Computed values

[DFT (PBE)] NaSrAs (#189), point defect Se_As (next to 6 Na and 3 Sr), 1 in 9: theoretical largest energy gap near the Fermi level = 0.721 eV, theoretical electronic gap between occupied and empty levels = 0.000 eV
[DFT (PBEsol)] InAl2Sb3 (#119), point defect Sb_Al×, 30-atom cell (remark: doubtful): theoretical largest energy gap near the Fermi level = 0.334 eV
[HSEsol] LiSr2CoN2 (#136): theoretical largest energy gap near the Fermi level = 1.456 eV, theoretical electronic gap between occupied and empty levels = 1.456 eV, largest atomic spin magnetic moment = 1.805 μ_B
[DFT (PBEsol)] ordered W0.75Mo0.25O3 (#75), point defect V_W× (site 2 of 3), 32-atom cell (remark: doubtful: the moment doesn't fit the electron count, so bands are partly filled on this k-mesh): theoretical largest energy gap near the Fermi level = 0.204 eV
[PBE+D3(BJ)] MgPb3I8 (#10): theoretical largest energy gap near the Fermi level = 2.393 eV, theoretical electronic gap between occupied and empty levels = 2.393 eV
[hybrid DFT (HSE06)] Al2SeS, neutral Al vacancy (next to 1 Al and 3 Se) in a sheet, 36-atom cell: theoretical largest energy gap near the Fermi level = 2.064 eV, theoretical electronic gap between occupied and empty levels = 0.147 eV, total spin moment per cell = 1 μ_B, largest atomic spin magnetic moment = 0.084 μ_B
[DFT (PBE)] LaTi2TaO8 (I-4m2): theoretical largest energy gap near the Fermi level = 2.517 eV, theoretical electronic gap between occupied and empty levels = 2.517 eV
[HSE06@PBE] YLuSi2O7 (C2): theoretical largest energy gap near the Fermi level = 6.664 eV, theoretical electronic gap between occupied and empty levels = 6.664 eV
[DFT (LDA)] α-LiH2N (I-4): theoretical largest energy gap near the Fermi level = 3.209 eV, theoretical electronic gap between occupied and empty levels = 3.209 eV
[DFT (PBEsol)] CrGaO3 (R3c): theoretical largest energy gap near the Fermi level = 1.480 eV, theoretical electronic gap between occupied and empty levels = 1.480 eV
[DFT (PBE)] GaAlN2 (R-3m), C substituting for N, 7.14% C: theoretical largest energy gap near the Fermi level = 1.788 eV, theoretical electronic gap between occupied and empty levels = 0.000 eV
[DFT (PBEsol)] Ag2S (Cmcm), neutral Ag vacancy (3-fold site), under -2.4% of biaxial strain in the (001) plane, 24-atom cell: theoretical largest energy gap near the Fermi level = 0.997 eV, theoretical electronic gap between occupied and empty levels = 0.000 eV [measured: undoped Ag2S (α, P21/c): band gap 0.9 eV (bulk, approximate value)]
[DFT (PBEsol)] ordered Mg0.25Cd0.75S0.5Se0.5 (#156): theoretical largest energy gap near the Fermi level = 0.945 eV, theoretical electronic gap between occupied and empty levels = 0.945 eV
[DFT (PBEsol)] InCrO3 (#161): theoretical largest energy gap near the Fermi level = 0.700 eV, theoretical electronic gap between occupied and empty levels = 0.700 eV
[DFT (PBE)] Na3SbSeS3 (#160), point defect Sn_Sb, 1 in 4: theoretical largest energy gap near the Fermi level = 1.582 eV, theoretical electronic gap between occupied and empty levels = 0.000 eV
[HSE06@PBE] ordered MgS0.25Se0.5Te0.25 (#8): theoretical largest energy gap near the Fermi level = 2.784 eV, theoretical electronic gap between occupied and empty levels = 2.784 eV
[DFT (PBE)] GaAl5As4Sb2 (#1): theoretical largest energy gap near the Fermi level = 0.936 eV, theoretical electronic gap between occupied and empty levels = 0.936 eV
[DFT (r2SCAN)] ordered YTa0.5Nb0.5O4 (#5): theoretical largest energy gap near the Fermi level = 4.159 eV, theoretical electronic gap between occupied and empty levels = 4.159 eV
[HSE06@PBE] MoSeTe (#164): theoretical largest energy gap near the Fermi level = 0.935 eV, theoretical electronic gap between occupied and empty levels = 0.935 eV
[PBE0@PBE] hafnium dioxide (HfO2) (#137), point defect V_O×, 24-atom cell: theoretical largest energy gap near the Fermi level = 3.596 eV, theoretical electronic gap between occupied and empty levels = 3.029 eV [measured: undoped HfO2 (phase not stated): band gap 6.0 eV]
[DFT (PBE)] rhombohedral indium sesquioxide, point defect Ga_In, 1 in 12: theoretical largest energy gap near the Fermi level = 0.981 eV, theoretical electronic gap between occupied and empty levels = 0.981 eV [measured: undoped In2O3 (corundum (α), R-3c): optical gap 3.7 eV]
[HSE03] SnSi5N8 (Pm), neutral N vacancy (site 4 of 8), 28-atom cell (remark: doubtful): theoretical largest energy gap near the Fermi level = 1.415 eV, total spin moment per cell = 0.000 μ_B, largest atomic spin magnetic moment = 0.000 μ_B
[DFT (PBE)] silicon carbide (SiC) (#44): theoretical largest energy gap near the Fermi level = 0.408 eV, theoretical electronic gap between occupied and empty levels = 0.408 eV [measured: SiC (6H, P63mc): band gap 3.0 eV (indirect)]
[PBE+U] SrPbTi2O6 (#99), point defect Bi_Ti (site 2 of 2), 12.5% Bi: theoretical largest energy gap near the Fermi level = 1.440 eV, theoretical electronic gap between occupied and empty levels = 0.209 eV [measured: Pb0.5Sr0.5TiO3 (alloy): optical gap 3.55 eV (film)]
[HSE06@PBE] PbFCl-type BaFCl, point defect O_F, 12.5% O: theoretical largest energy gap near the Fermi level = 3.731 eV, theoretical electronic gap between occupied and empty levels = 2.850 eV, total spin moment per cell = 1 μ_B, largest atomic spin magnetic moment = 0.468 μ_B
[PBE0] Sc2In3AlN6 (#6), point defect V_Sc× (site 1 of 2), 24-atom cell (remark: doubtful: the moment doesn't fit the electron count, so bands are partly filled on this k-mesh): theoretical largest energy gap near the Fermi level = 1.293 eV, theoretical electronic gap between occupied and empty levels = 0.000 eV, total spin moment per cell = 1.593 μ_B, largest atomic spin magnetic moment = 0.439 μ_B
[rev-vdW-DF2] SnPb4S3Te2 (Cm), neutral Pb vacancy (site 2 of 4), 30-atom cell: theoretical largest energy gap near the Fermi level = 0.658 eV, theoretical electronic gap between occupied and empty levels = 0.000 eV
[DFT (PBEsol)] ordered Al0.75In0.25P0.25As0.75 (#6), point defect Zn_Al (next to 4 As), 1 in 12: theoretical largest energy gap near the Fermi level = 1.127 eV, theoretical electronic gap between occupied and empty levels = 0.000 eV
[MS2] ordered Sn0.5Si0.5C (#115), point defect V_Si×, 32-atom cell: theoretical largest energy gap near the Fermi level = 0.421 eV, theoretical electronic gap between occupied and empty levels = 0.000 eV
[PBE0@PBE] WSSe (P-6m2): theoretical largest energy gap near the Fermi level = 1.836 eV, theoretical electronic gap between occupied and empty levels = 1.836 eV [measured: WSSe (P3m1): optical gap 1.84 eV (film, 1 layer, photoluminescence band centre)]
[vdW-DF-C09] Zn3S2Se (#8), point defect Sb_S (site 1 of 4), 12.5% Sb: theoretical largest energy gap near the Fermi level = 1.070 eV, theoretical electronic gap between occupied and empty levels = 0.000 eV
[mBJ] ordered W0.5Mo0.5O3 (#99), point defect Nb_Mo, 1 in 4 (remark: doubtful: the run may have ended in a false, metastable or unconverged electronic or spin state): theoretical largest energy gap near the Fermi level = 1.234 eV, theoretical electronic gap between occupied and empty levels = 0.000 eV